Calculated properties

When unstrained Mg2Si (Fm-3m) is measured, the band gap is 0.77 eV (extrapolated to 0 K).
Task: estimate the GW (G0W0@PBE) result for Mg2Si (magnesium silicide) [#225] (+2.4% uniaxial strain along [111], other dimensions held).
Answer: calculated electronic band gap 0.54 eV